Task: estimate the DFT (PBEsol) result for VTiHfN3 (space group I4mm) (ε_biax = +0.5% in the (001) plane).
Answer: length of lattice vector a 3.047 Å, c 12.88 Å, density 8.866 g cm⁻³, mean nearest-neighbour distance 2.053 Å, minimum first-shell distance around Ti 1.992 Å and d_max from Ti to its first coordination shell 2.281 Å

Task: estimate the DFT (PBE) result for germanium nitride (space group I-43d).
Answer: length of lattice vector a 6.879 Å, density 5.589 g cm⁻³, mean nearest-neighbour distance 1.866 Å and minimum nearest-neighbour distance for Ge 1.866 Å
Experimentally, Ge3N4 (rhombohedral, R-3) has a density of 5.25 g/cm³ (pycnometry).

Q: What does DFT (r2SCAN) give for beta-yttrium disilicate (space group C2/m) (+2% uniaxial deformation along [001])?
A: The length of lattice vector a is 6.852 Å, the cell parameter along the b axis is 8.917 Å, the c is 4.830 Å, the density is 3.979 g cm⁻³, the mean nearest-neighbour distance is 1.743 Å and the minimum first-shell distance around O is 1.626 Å.
Measurements on Y2Si2O7 (C2/m) find a = 6.875, b = 8.97, c = 4.721 Å (powder diffraction, on the paper's own axes). Measurements on unstrained Y2Si2O7 (keiviite, monoclinic, thortveitite group, C2/m) find a density of 4.05 g/cm³.

Task: estimate the DFT (PBE) result for NiLuGe (space group Pnma).
Answer: length of lattice vector a 6.743 Å, cell parameter along the b axis 4.176 Å and c 7.198 Å

Q: What does DFT (PBE) give for Pb2Pt3TeS (space group R3m) (ε_biax = -1.5% in the (0001) plane)?
A: The length of lattice vector a is 6.215 Å, the c is 14.73 Å, the density is 11.72 g cm⁻³, the mean nearest-neighbour distance is 2.576 Å, the minimum first-shell distance around Te is 2.610 Å and the d_max from Te to its first coordination shell is 2.610 Å.

Task: estimate the PBE+D3(BJ) result for Janus SnSSe (space group P3m1) (ε_biax = +2.4% in the (0001) plane).
Answer: length of lattice vector a 3.845 Å, c 5.750 Å, density 5.183 g cm⁻³, mean nearest-neighbour distance 2.669 Å, minimum first-shell distance around Sn 2.643 Å and d_max from Sn to its first coordination shell 2.722 Å

Task: estimate the DFT (PBE) result for Lu3Fe6Ni2Tl (space group P63/mmc).
Answer: length of lattice vector a 5.015 Å and c 17.33 Å

Q: What does DFT (PBEsol) give for BiCuMg (space group P4/nmm)?
A: The length of lattice vector a is 4.402 Å, the c is 6.436 Å, the density is 7.904 g cm⁻³ and the mean nearest-neighbour distance is 2.778 Å.

Q: What does PBE+D3(BJ) give for ε-indium monoselenide (ε_biax = -3% in the (0001) plane)?
A: The length of lattice vector a is 3.904 Å, the c is 16.91 Å, the density is 5.766 g cm⁻³, the mean nearest-neighbour distance is 2.629 Å, the minimum first-shell distance around Se is 2.629 Å and the d_max from Se to its first coordination shell is 2.629 Å.
When unstrained InSe (P-6m2) is measured, a = 4.005, c = 16.64 Å (X-ray diffraction). When unstrained InSe (phase not stated) is measured, the density is 5560 kg/m³.

Task: estimate the DFT (PBE) result for Al3PAs2 (space group Imm2) (under 3 GPa).
Answer: length of lattice vector a 3.954 Å, cell parameter along the b axis 11.85 Å, c 5.583 Å, density 3.323 g cm⁻³, mean nearest-neighbour distance 2.391 Å and minimum first-shell distance around P 2.362 Å

Q: What does DFT (r2SCAN) give for Co6ZrGe3Si3 (space group P-6m2) (under 1.5 GPa)?
A: The length of lattice vector a is 4.930 Å, the c is 7.589 Å, the density is 7.766 g cm⁻³, the mean nearest-neighbour distance is 2.373 Å, the minimum first-shell distance around Zr is 2.607 Å and the d_max from Zr to its first coordination shell is 3.135 Å.

Task: estimate the DFT (PBE) result for In3CuCo (space group P3m1) (ε_biax = +1% in the (11-20) plane).
Answer: length of lattice vector a 4.510 Å, c 5.447 Å, density 8.161 g cm⁻³, mean nearest-neighbour distance 2.671 Å, minimum first-shell distance around In 2.639 Å and d_max from In to its first coordination shell 3.402 Å

Q: What does DFT-LDA give for ordered PbSe0.25Te0.75 (space group R-3m) (ε_biax = +2.4% in the (0001) plane)?
A: The length of lattice vector a is 4.565 Å, the c is 42.45 Å, the density is 8.391 g cm⁻³, the mean nearest-neighbour distance is 3.157 Å, the minimum first-shell distance around Te is 3.206 Å and the d_max from Te to its first coordination shell is 3.213 Å.

Q: What does DFT (PBEsol) give for Ir3LaGeSi (space group P6/mmm)?
A: The length of lattice vector a is 5.603 Å, the c is 7.503 Å, the density is 13.29 g cm⁻³, the mean nearest-neighbour distance is 2.579 Å, the minimum first-shell distance around La is 3.235 Å and the d_max from La to its first coordination shell is 3.752 Å.

Task: estimate the DFT (PBE) result for ordered CGe0.5Si0.5 (space group C2/m) (under 1.5 GPa).
Answer: length of lattice vector a 9.338 Å, cell parameter along the b axis 2.766 Å, c 6.980 Å, density 4.610 g cm⁻³, mean nearest-neighbour distance 1.782 Å and minimum first-shell distance around Ge 2.081 Å

Q: What does DFT (PBEsol) give for Pt2Si (space group P-62m)?
A: The length of lattice vector a is 6.491 Å, the c is 3.544 Å, the density is 16.11 g cm⁻³ and the mean nearest-neighbour distance is 2.420 Å.
Measurements on it find a = 6.43 Å (hP9) and a density of 16.271 g/cm³ (β, Fe2P type, X-ray density).